Computed values

Q: What does r2SCAN+D4 give for C<sub>2</sub>H<sub>12</sub>N<sub>12</sub>O<sub>4</sub> (C2/c) (at 4 GPa)?
A: The m<sub>e</sub>* is 7.28 m₀.

Q: What does PET-OMat-S (machine-learned potential) give for alpha-Ta2C (P-3m1) (+3% biaxial strain in the (11-20) plane, other dimensions held)?
A: The strain energy per atom is 41.27 meV atom⁻¹ and the mean biaxial stress (tension positive) is 14.78 GPa.

Task: estimate the DFT (PBEsol) result for platinum telluride (Pt<sub>3</sub>Te<sub>2</sub>) (R32) ((11-20) biaxial strain, ε = +0.75%).
Answer: average volume per atom 20.9 Å³ per atom

Task: estimate the HSE06 hybrid DFT result for Hg2Mg3S4Se (R3m) (+1.5% shear strain between [11-20] and [0001]).
Answer: calculated band-gap energy 1.51 eV

Q: What does PBEsol+SOC give for Ba<sub>2</sub>Ni<sub>3</sub>Sb<sub>2</sub>O<sub>2</sub> (I4/mmm) (remark: doubtful)?
A: The net spin moment is 0.07 μ_B/atom.

Q: What does DFT (PBEsol) give for ZrWCoSi2 (I-4m2) (+1.5% biaxial strain in the (001) plane)?
A: The length of lattice vector a is 3.788 Å, the c lattice constant is 10.55 Å, the theoretical density is 8.556 g cm⁻³, the mean nearest-neighbour (NN) spacing is 2.466 Å, the shortest Zr–neighbor distance in the first coordination shell is 2.915 Å and the d<sub>max</sub> from Zr to its first coordination shell is 2.915 Å.

Q: What does BEEF-vdW give for CuGaOTe (P4/nmm)?
A: The formation energy from the elements is -0.57 eV/atom.

Task: estimate the HSE06 hybrid DFT result for Ga<sub>2</sub>Al<sub>2</sub>NP<sub>3</sub> (P3m1) (-1.5% [0001] uniaxial strain).
Answer: length of lattice vector a 3.683 Å, c lattice constant 11.95 Å, theoretical density 3.552 g cm⁻³, mean nearest-neighbour (NN) spacing 2.188 Å, shortest P–neighbor distance in the first coordination shell 2.288 Å and d<sub>max</sub> from P to its first coordination shell 2.349 Å

Task: estimate the rev-vdW-DF2 result for TiReSe4 (P2/m).
Answer: formation energy from the elements -0.62 eV/atom

Q: What does PBEsol+DMFT give for intermetallic ZrPd<sub>2</sub>Ga (Fm-3m)?
A: The maximum long-time d-shell magnetic moment in the paramagnetic phase is 0.000 μ_B, the max. instantaneous d moment is 0.789 μ_B and the m*/m<sub>band</sub> is 1.018.

Task: estimate the DFT (PBEsol) result for BaMgF4 (Cmcm) (+1% uniaxial strain along [010]).
Answer: average volume per atom 14.3 Å³ per atom
In experiments on unstrained BaMgF4 (Cmc21), the volume is 14.53 Å³/atom (250 K, diffraction).

Task: estimate the r2SCAN meta-GGA result for tin ditelluride (Pa-3) ((111) biaxial strain, ε = -1.5%).
Answer: length of lattice vector a 7.587 Å, theoretical density 5.693 g cm⁻³, mean nearest-neighbour (NN) spacing 2.912 Å, shortest Sn–neighbor distance in the first coordination shell 3.174 Å, d<sub>max</sub> from Sn to its first coordination shell 3.214 Å and strain perpendicular to the (111) plane 2.378 %

Q: What does vdW-DF-cx give for strontium iron tantalum oxide (Sr<sub>2</sub>FeTaO<sub>6</sub>) (P4/mmm) ((001) biaxial strain, ε = +3%) (remark: doubtful)?
A: The strain energy per atom is 24.34 meV atom⁻¹ and the mean biaxial stress (tension positive) is 9.911 GPa.

Q: What does HSE06 hybrid DFT give for TaCuTe5 (#63) (remark: doubtful: it includes the strain energy of another functional's geometry)?
A: The formation energy from the elements is -0.24 eV/atom.

Q: What does HSE12s give for barium cuprate (Cmmm)?
A: The average volume per atom is 15.1 Å³ per atom.

Q: What does r2SCAN meta-GGA give for MgPdAu6 (I4/mmm) (-2.4% biaxial strain in the (001) plane, other dimensions held) (remark: doubtful)?
A: The strain energy per atom is 20.20 meV atom⁻¹.

Task: estimate the MS-B86bl result for intermetallic Gd<sub>2</sub>AgZn (P4/mmm).
Answer: density of states N(E) averaged over approximately E<sub>F</sub> ± 0.2 eV 0.728 states/eV per atom, mean Fermi speed 3.517 10⁵ m/s, spin polarization around the Fermi energy 17.77 % and largest local magnetic moment (spin contribution) 7.007 μ_B

Task: estimate the MS0 result for intermetallic Fe<sub>7</sub>Ir (I4/mmm).
Answer: density of states N(E) averaged over approximately E<sub>F</sub> ± 0.2 eV 0.743 states/eV per atom, spin polarization around the Fermi energy 37.71 % and largest local magnetic moment (spin contribution) 2.540 μ_B

Task: estimate the r2SCAN meta-GGA result for WCoNi6 (P4/mmm).
Answer: formation energy from the elements 0.01 eV/atom

Q: What does optPBE-vdW give for hafnium cobalt phosphide (HfCo<sub>2</sub>P<sub>2</sub>) (I4/mmm)?
A: The average volume per atom is 12.8 Å³ per atom.

Q: What does DFT-LDA give for indium gallium aluminum antimonide (InGa<sub>2</sub>AlSb<sub>4</sub>) (Aem2)?
A: The average volume per atom is 29.1 Å³ per atom.

Task: estimate the r2SCAN+D3(BJ) result for intermetallic BaCu<sub>2</sub>Bi<sub>4</sub> (Cmmm) ((010) biaxial strain, ε = -1.6%).
Answer: d<sub>max</sub> from Cu to its first coordination shell 2.531 Å and strain perpendicular to the (010) plane 1.580 %

Task: estimate the DFT (PBEsol) result for LaLiCu2Ni2 (P-3m1).
Answer: density of states N(E) averaged over approximately E<sub>F</sub> ± 0.2 eV 0.513 states/eV per atom

Q: What does MACE-MPA-0 (machine-learned potential) give for intermetallic Ni<sub>3</sub>Mn<sub>3</sub>Ga<sub>2</sub> (Pmmm) (remark: not the ground state; doubtful: it relaxed to a cell whose proportions differ from the given one's by over 8%)?
A: The formation energy from the elements is -0.20 eV/atom.

Q: What does DFT (PBEsol) give for cesium cadmium silicide (Cs<sub>2</sub>CdSi) (Cmcm)?
A: The average volume per atom is 38.7 Å³ per atom.

Task: estimate the r2SCAN meta-GGA result for intermetallic Cu<sub>3</sub>Co<sub>4</sub>Ni<sub>5</sub> (Pmm2) (at 20 GPa).
Answer: d<sub>max</sub> from Co to its first coordination shell 2.470 Å and ΔV/V<sub>0</sub> -8.271 %

Task: estimate the r2SCAN meta-GGA result for intermetallic VNi<sub>5</sub> (F-43m).
Answer: average volume per atom 11.0 Å³ per atom

Q: What does HSE06 hybrid DFT give for silicon monoselenide (P6<sub>3</sub>mc) (remark: doubtful: it includes the strain energy of another functional's geometry)?
A: The relative energy E<sub>rel</sub> (reference: Cmc21 structure) is 648.5 meV atom⁻¹.

Q: What does r2SCAN meta-GGA give for magnesium molybdenum selenide (MgMoSe<sub>4</sub>) (P2/c)?
A: The formation energy from the elements is -0.56 eV/atom.

Task: estimate the TASK result for B20 CrGe (P213) (at 3 GPa).
Answer: density of states N(E) averaged over approximately E<sub>F</sub> ± 0.2 eV 0.512 states/eV per atom, spin polarization around the Fermi energy -44.31 % and largest local magnetic moment (spin contribution) 2.172 μ_B

Q: What does DFT (PBEsol) give for magnesium thallium phosphide (MgTl<sub>2</sub>P<sub>2</sub>) (P6<sub>3</sub>/mmc)?
A: The density of states N(E) averaged over approximately E<sub>F</sub> ± 0.2 eV is 0.218 states/eV per atom, the arithmetic mean of the Voigt and Reuss shear moduli is 21.79 GPa, the VRH-averaged elastic modulus E is 57.27 GPa, the elastic stiffness coefficient c<sub>11</sub> is 87.22 GPa, the elastic stiffness coefficient c<sub>12</sub> is 32.52 GPa and the elastic stiffness coefficient c<sub>13</sub> is 30.18 GPa.

Task: estimate the SCAN result for ZrPt<sub>3</sub>Se<sub>6</sub>Te<sub>2</sub> (P3m1).
Answer: calculated band-gap energy 0.00 eV